With PBEsol, we obtain for a Hg-for-Al substitution in gallium aluminum nitride (Ga2AlN3) (space group Cmc21) (1/4 substitution) (remark: doubtful: the moment doesn't fit the electron count, so bands are partly filled on this k-mesh) a calculated widest DOS gap near the Fermi level EF of 1.551 eV and a calculated gap between the highest occupied and lowest unoccupied levels of 0.000 eV. In the lab, Ga2AlN3 (alloy, P63mc) shows a band gap of 4.09 eV (film, photoluminescence peak).
Calculations on Pd2HgTe3 (space group P-3m1) with PET-OMat-S (machine-learned potential) yield a bulk modulus of 47 GPa.
Calculations on the (001) facet of Na3SbS4 (sodium thioantimonate) (space group I-43m) (10.7 Å thin film) with LDA yield an EA of 4.16 eV.
Calculations on the (11-20) facet of hafnium molybdenum nitride (HfMoN2) (space group P-6m2) (7.4 Å thin film) with vdW-DF-C09 yield an average DOS within approximately ±0.2 eV of the Fermi level of 0.669 states/eV per atom.